1. ordered Sr<sub>0.75</sub>Ca<sub>0.25</sub>O (Pm-3m, No. 221), +0.5% strain applied along the [001] axis: mBEEF volume 16.8 Å³/atom
2. Zn3Ta2O8 (Cmce): PBEsol volume 12.1 Å³/atom; vs expt.: Zn3Ta2O8 (C2/c): volume = 12.26 Å³/atom (diffraction)
3. K2AsF5 (I4mm): HSE06 volume 17.9 Å³/atom
4. PtCaN (P4<sub>2</sub>/mmc, No. 131): HSE06 volume 16.9 Å³/atom